DFT results

According to r2SCAN meta-GGA, a W_Zr center in zirconium vanadate (Pa-3, cubic) (1 in 4) has a unit cell dimension a of 8.839 Å, an avg. dopant–NN distance (6 neighbors) of 1.920 Å and a ΔV/V (per-atom volumes) of -2.501 %.
According to r2SCAN meta-GGA, Ag substituting for Au in Sc4AuCu2Ga (R-3m) (1 in 4) has a unit cell dimension a of 4.673 Å, a c of 22.95 Å, an avg. dopant–NN distance (8 neighbors) of 2.884 Å and a ΔV/V (per-atom volumes) of 0.196 %.
At the r2SCAN meta-GGA level, Pt5InGe (P4/mmm, tetragonal) shows a unit cell dimension a of 3.993 Å and a c of 7.176 Å.
According to r2SCAN meta-GGA, B2 VMn has a unit cell dimension a of 2.856 Å, a ρ of 7.545 g/cm3, a nearest-neighbor distance averaged over all atoms of 2.474 Å and a mean nearest-neighbour (NN) distance of manganese for a coordination number of 8 of 2.474 Å. Measurements on it find a = 2.9 Å (diffraction).
According to r2SCAN meta-GGA, La12Ag12BiSb11 (P31m, trigonal) has a unit cell dimension a of 8.184 Å and a c of 17.06 Å.
According to r2SCAN meta-GGA, S substituting for P (site 2 of 3) in Al7P3AsSb3 (R3m) (1 in 9) has a unit cell dimension a of 4.109 Å, a c of 70.22 Å, an avg. dopant–NN distance (4 neighbors) of 2.513 Å and a ΔV/V (per-atom volumes) of -0.156 %.
At the r2SCAN meta-GGA level, Li substituting for Pd (site 2 of 3) in Mg2Pd3Sn2 (R3m) (1 in 12) shows a unit cell dimension a of 4.530 Å, a c of 21.84 Å, an avg. dopant–NN distance (11 neighbors) of 2.886 Å and a ΔV/V (per-atom volumes) of 0.464 %.
According to r2SCAN meta-GGA, a Pb_Al center (site 3 of 3) in Au8Al3 (R-3c, rhombohedral) (1 in 12) has a unit cell dimension a of 7.852 Å, a c of 42.63 Å, an avg. dopant–NN distance (10 neighbors) of 2.992 Å and a ΔV/V (per-atom volumes) of 2.654 %.
According to r2SCAN+D3(BJ), a Cr_Mo center (site 2 of 2) in VMo2TaS8 (Pmm2, orthorhombic) (1 in 4) has a unit cell dimension a of 3.211 Å, a unit-cell edge length b of 12.12 Å, a c of 5.560 Å, an avg. dopant–NN distance (6 neighbors) of 2.367 Å and a ΔV/V (per-atom volumes) of -0.211 %.
At the r2SCAN meta-GGA level, V2ZnN (R-3m, rhombohedral) shows a unit cell dimension a of 2.861 Å and a c of 19.48 Å.
According to r2SCAN meta-GGA, an In_Hg center (next to 3 Se and 1 Te) in ordered Hg0.5Zn0.5Se0.5Te0.5 (R3m, rhombohedral) (1 in 8) has a unit cell dimension a of 4.373 Å, a c of 42.47 Å, an avg. dopant–NN distance (4 neighbors) of 2.704 Å and a ΔV/V (per-atom volumes) of 1.056 %.
At the r2SCAN meta-GGA level, Cr2Ru (Fd-3m) shows a unit cell dimension a of 6.617 Å.